Calculated properties

Pt4GeSi [P-6m2] | MACE-MPA-0 (machine-learned potential) | lowest optical-branch frequency at the BZ center (negative for an imaginary mode): -161.5 cm-1
GaInCu2Te4 [I-4] | PBE0 | theoretical bandgap: 1.77 eV; vs measured: GaInCu2Te4 (alloy, I-42d): band gap 1.27 eV (film, optical absorption)
Sn2SiGe3 [Cm], uniaxial strain ∥ [010]: +1.5% | r2SCAN meta-GGA | volume per atom: 26.3 Å³ per atom
tetragonal Cu2BaS2 | r2SCAN meta-GGA | theoretical bandgap: 0.74 eV; vs measured: Cu2BaS2 (phase not stated): band gap 2.3 eV
TlNa [Fd-3m], (110)-plane biaxial strain: +2% | GGA-PBE | volume per atom: 29.1 Å³ per atom; vs measured: unstrained TlNa (Fd-3m): volume 25.97 Å³/atom (diffraction)
Mn3Sb [Pm-3m] | GGA-PBE | enthalpy of formation: 0.08 eV atom⁻¹
ScInN2 [R-3m] | GGA-PBE | conduction-band effective mass: 0.71 m0
MnS2 [Fd-3m] | DFT-LDA (remark: doubtful: it includes the strain energy of another functional's geometry) | enthalpy of formation: -0.66 eV atom⁻¹; vs measured: MnS2 (Pa-3): formation enthalpy -53.5 kcal/mol (298 K)
trigonal Se [P3221] | r2SCAN meta-GGA | lowest optical-branch frequency at the BZ center (negative for an imaginary mode): 92.37 cm-1
InYBa2Se5 [Cmc21] | GGA-PBE | orientationally averaged effective hole mass (harmonic average): 0.509 m0
SnTiSr2O6 [I4/m] | GGA-PBE | volume per atom: 12.9 Å³ per atom
InAu [P4/mmm], input structure in space group P4/mmm | PET-OMat-S (machine-learned potential) | isotropic shear modulus μ (Hill approximation): 3.78 GPa | Young's modulus (Voigt–Reuss–Hill average): 11.13 GPa | c11: 71.98 GPa | c12: 56.30 GPa | c13: 56.82 GPa | c33: 111.1 GPa